Computed values

[DFT (LDA)] monoclinic C₄H₂₁NO₆ in P2₁/m, monoclinic, pressure: 1 GPa (remark: doubtful: the cell isn't fully relaxed): cell volume per atom = 6 Å3/atom [measured: C4H21NO6 (P21/m) at ambient pressure: volume = 8.33 Å³/atom (150 K, diffraction)]
[TASK] tetragonal Sr₃Cu₂Fe₂O₅Se₂ in I4/mmm, tetragonal: DOS within ~0.4 eV of EF = 0.145 states/eV per atom, degree of spin polarisation around EF = -62.48 %, maximum local spin moment = 4.144 Bohr magnetons [measured: ordered moment = 3.6 μB (for Fe, 2 K, neutron powder diffraction)]
[DFT-PBEsol] tetragonal KGaSiS₄ in I-4, tetragonal, I-4 atomic arrangement with 100% mixed pairs: cell volume per atom = 25 Å3/atom
[DFT-PBEsol] Cu3I2ClBr6 in C2/m: lowest zone-center optical phonon frequency (negative if imaginary) = -39.82 1/cm
[PBEsol+SOC] WMn2Ni in P4/mmm: magnetic moment = 0.4 μB per atom
[DFT-r2SCAN] Zr4C2PSe in P-6m2: bulk modulus B0 = 169 GPa
[TM] trigonal NaCu₂LaSb₂ in P-3m1, trigonal: DOS within ~0.2 eV of EF = 0.144 states/eV per atom
[SevenNet-l3i5 (machine-learned potential)] trigonal Fe₇Pd₂ in P-3m1, trigonal: bulk modulus B0 = 155 GPa
[PET-OMat-S+D3(BJ) (machine-learned potential)] monoclinic TiZr₂S₅Se in Cm, monoclinic: heat of formation = -1.5 eV/atom
[DFT-PBEsol] tetragonal Nb₄CrFe₃ in P4/mmm, tetragonal: heat of formation = -0.1 eV/atom
[r2SCAN+D3(BJ)] zinc blende HgTe: aggregate compressional wave velocity VP = 2.784 km s⁻¹, S-wave velocity of the polycrystalline material = 1.321 km s⁻¹, θD from elastic constants = 135.3 K [measured: longitudinal speed of sound = 2.76 km/s (298 K), Debye temperature = 141 K (from elastic constants, from ultrasonic elastic constants)]
[AM05] tetragonal Co₄CuAl₃ in P4mm, tetragonal: magnetic moment = 0.6 μB per atom